1. AgPd$_2$Lu (space group P4/mmm, No. 123): DFT (PBEsol) lowest optical phonon frequency at Γ (imaginary shown as negative) 109.6 cm^-1
2. SnScBa$_2$O$_6$ (space group Fm$\bar{3}$m, No. 225): SevenNet-l3i5 (machine-learned potential) lowest optical phonon frequency at Γ (imaginary shown as negative) 82.11 cm^-1
3. Ba$_3$SSe$_2$ (space group P$\bar{3}$m1, No. 164): DFT (r2SCAN) average volume per atom 35.5 Å3/atom
4. moissanite-6H (carborundum), -1% isotropic strain within the (10$\bar{1}$0) plane: Tersoff (force field) strain energy per atom 3.706 meV/atom, mean biaxial stress (tension positive) -5.991 GPa
5. magnesium indium selenide (space group I$\bar{4}$2m, No. 121): DFT (r2SCAN) average volume per atom 28.7 Å3/atom
6. CuPtSb$_2$ (space group P$\bar{3}$m1, No. 164): DFT (PBEsol) (remark: without LO-TO splitting) ω$_{max}$(Γ) 217 cm^-1
7. GaZr$_2$Sb$_3$ (space group P$\bar{4}$m2, No. 115), under +2.4% shear between [100] and [001]: rVV10 computed bandgap energy 0.00 eV
8. fluorite-type lutetium dihydride: MACE-MPA-0 (machine-learned potential) ΔH$_f$ -0.76 eV/atom [observed: formation enthalpy -49.5 kcal/mol (from dissociation pressures)]
9. 1T-titanium disulphide, uniaxial strain ∥ [11$\bar{2}$0]: +1%: rVV10 density of states within about 0.2 eV of the Fermi energy 0.143 states/eV per atom, strain energy per atom 0.719 meV/atom, axial stress under uniaxial loading (tensile positive) 1.231 GPa
10. Ca$_2$LiPSe (space group P4/mmm, No. 123), -3% isotropic strain within the (001) plane: DD-r2SCANH computed lowest direct bandgap 2.610 eV
11. wolframite-type ScNbO4 (space group P2/c), +2% uniaxial strain along [001]: DFT (PBEsol) static k value 28.6
12. Ti6Ga2O (space group P-3m1): hybrid DFT (HSE06) lowest optical phonon frequency at Γ (imaginary shown as negative) 122.4 cm^-1
13. FeVNb (space group Imma, No. 74): DFT (PBEsol) density of states within about 0.2 eV of the Fermi energy 1.299 states/eV per atom
14. ordered CdS$_{0.4}$Se$_{0.6}$ (space group R$\bar{3}$m, No. 166): HISS computed bandgap energy 0.87 eV
15. V7Rh (space group Im-3m): r2SCAN-L average volume per atom 13.3 Å3/atom
16. hexagonal strontium monoaluminate (space group P6$_3$22, No. 182): rigid-ion Morse (force field) lowest optical phonon frequency at Γ (imaginary shown as negative) -105.9 cm^-1
17. Hg$_6$Se$_4$TeS (space group Cm, No. 8): hybrid DFT (HSE06) computed bandgap energy 0.00 eV
18. ordered Si$_{0.5}$Ge$_{0.5}$ (space group P3m1, No. 156), under 1.5 GPa pressure: DFT (r2SCAN) lowest optical phonon frequency at Γ (imaginary shown as negative) 61.53 cm^-1
19. dimagnesium silicate (space group P$\bar{3}$m1, No. 164), uniaxial strain ∥ [1$\bar{1}$00]: +1.2%: DFT (LDA) computed bandgap energy 4.71 eV [observed: unstrained Mg2SiO4 (forsterite, olivine, Pnma): band gap 8.8 eV (approximate)]
20. Ni$_8$CoFeMn$_2$ (space group Fmmm, No. 69): MS-PBEl (remark: not the ground state) net magnetization 1.42 μB per atom
21. Al$_2$MgB$_6$ (space group P6/mmm, No. 191): optB86b-vdW ΔH$_f$ -0.14 eV/atom
22. CuCd2AlS4 (space group I-4): DFT (PBEsol) hole effective mass (harmonic mean over directions) 0.446 m₀, Hill shear modulus 24.82 GPa, Young's modulus E in the Hill approximation 66.99 GPa, elastic modulus C$_{11}$ 96.04 GPa, elastic modulus C$_{12}$ 65.13 GPa
23. t-elemental selenium, -1% isotropic strain within the (10$\bar{1}$0) plane: r2SCAN+D3(BJ) average volume per atom 26.9 Å3/atom [observed: unstrained Se (P3221): volume 27.10 Å³/atom (diffraction)]
24. Mg$_3$NCl$_2$I (space group Pm, No. 6): MACE-MPA-0 (machine-learned potential) average volume per atom 23.8 Å3/atom